Simulation summary

[r²SCAN+U+rVV10] MnNbI4 (P-3m1): theoretical density = 5.41 g/cm^3
[r2SCAN meta-GGA] V4C2N (P2/c), without spin polarization: E_f = -0.80 eV per atom
[r²SCAN+D4] (C2H4O)(Br2) (Cmcm): calculated minimum direct energy gap = 2.62 eV
[r2SCAN meta-GGA] Th3Bi2O6Se3 (P-3m1): calculated minimum direct energy gap = 1.60 eV
[DFT (PBE)] lithium metagermanate (Li2GeO3) (Cmc2_1): net magnetic moment μ = 0.00 μB per atom
[r²SCAN+rVV10] UO2Cl2·H2O (P2_1/m): net magnetic moment μ = 0.00 μB per atom
[derived from the RPA on formation and cohesion (on PBEsol's orbitals)] SrLiN (P4_2/mmc): RPA formation energy per N atom = -1.69 eV
[r2SCAN meta-GGA] Be3V2B (P6_3/mmc): net magnetic moment μ = 0.00 μB per atom
[DFT (PBE)] dialuminum triselenide (Al2Se3) (Cc): theoretical density = 3.70 g/cm^3, energy relative to the most stable decomposition products = 16 meV atom⁻¹, atomization energy per atom = 3.79 eV per atom; vs measured: density 3.91 g/cm³ (monoclinic); Al2Se3 (phase not stated): cohesive energy 3.93 eV per atom (heats of formation)
[r²SCAN+rVV10] PtGe2O6 (P4_2/mnm): E_f = -1.49 eV per atom
[r2SCAN meta-GGA] Co3Ni3S8 (R-3m): maximum on-site magnetic moment = 1.87 μ_B, spontaneous magnetization = 0.13 T, absolute value of the spin polarization at EF = 43 %
[DFT (PBE)] gadolinium disilicate (Gd2Si2O7) (C2/m): E_f = -3.17 eV per atom
[DFT (PBE)] Ta3GdO2N4 (Amm2): theoretical density = 9.39 g/cm^3, energy relative to the most stable decomposition products = 348 meV atom⁻¹, atomization energy per atom = 7.01 eV per atom, density of states at the Fermi level = 0.34 per eV per atom
[r²SCAN+rVV10] Mn2CaSb2 (P-3m1): theoretical density = 5.03 g/cm^3, atomization energy per atom = 3.57 eV per atom
[HSEsol] MgCs2As2 (Cmcm): mean atomic volume = 35.7 Å3/atom
[r2SCAN meta-GGA] GdHS (P-6m2): maximum on-site magnetic moment = 6.84 μ_B, spontaneous magnetization = 0.00 T, energy change from FM to the most stable non-FM ordering = -4 meV per magnetic atom
[HSE06 hybrid DFT] Be4ScNaP4 (P-3m1): calculated minimum direct energy gap = 1.35 eV
[rev-vdW-DF2] cesium trifluorostannate (CsSnF3) (R-3): mean atomic volume = 26.7 Å3/atom; vs measured: CsSnF3 (P21/c): volume 22.72 Å³/atom (296 K, diffraction)
[DFT (PBE)] PtNa2S2 (Cmc2_1): mean atomic volume = 20.7 Å3/atom
[r²SCAN+U] Ca4CoO5 (R-3m): E_f = -2.85 eV per atom
[r2SCAN meta-GGA] FeNi3S4 (P-3m1): E_f = -0.48 eV per atom
[r2SCAN meta-GGA] GaBeAsTe (R3m): theoretical density = 5.14 g/cm^3, energy relative to the most stable decomposition products = 14 meV atom⁻¹, atomization energy per atom = 3.39 eV per atom
[r²SCAN+rVV10] half-Heusler BeLiAs: mean atomic volume = 14.2 Å3/atom; vs measured: BeLiAs (P4/nmm): volume 14.57 Å³/atom (diffraction)
[r2SCAN meta-GGA] OsAlLi4O6 (C2): E_f = -2.19 eV per atom
[r²SCAN+rVV10] NiMnI2 (P-4m2): maximum on-site magnetic moment = 4.07 μ_B, spontaneous magnetization = 0.00 T, energy change from FM to the most stable non-FM ordering = -20 meV per magnetic atom
[DFT (PBE)] Cs2PdBi2 (P4/mmm): maximum on-site magnetic moment = 0.04 μ_B, spontaneous magnetization = 0.01 T, absolute value of the spin polarization at EF = 11 %, energy change from FM to the most stable non-FM ordering = 6 meV per magnetic atom
[DFT (PBE)] HfGeTe (P4/nmm): theoretical density = 8.72 g/cm^3, atomization energy per atom = 4.86 eV per atom, density of states at the Fermi level = 0.23 per eV per atom; vs measured: density 9.88 g/cm³ (tetragonal, X-ray density)
[HSE06 with spin-orbit coupling] AlSbTe (C2/m): HSE06 lowest direct band gap minus fundamental band gap, both including spin–orbit coupling = 0.03 eV
[r2SCAN meta-GGA] PdAg2Cl5 (P-1), gap: HSE06, wavelength: 589, thickness: 500: calculated Kane energy parameter of the lowest vertical band-to-band transition = 2.24 eV
[r²SCAN+U] Ca2FeReO6 (P21/c): maximum on-site magnetic moment = 3.44 μ_B, spontaneous magnetization = 0.30 T, energy change from FM to the most stable non-FM ordering = 25 meV per magnetic atom; vs measured: ordered moment 4 μB (monoclinic double perovskite, low-temperature phase 1, for Fe, 2 K, neutron powder diffraction), saturation moment per atom 0.24 μB (double perovskite)
[r2SCAN meta-GGA] TaNbCN (R3m): mean atomic volume = 11.1 Å3/atom
[r2SCAN meta-GGA] Cr2CoSe4 (Fd-3m): exchange splitting of the conduction band minimum = 0.60 eV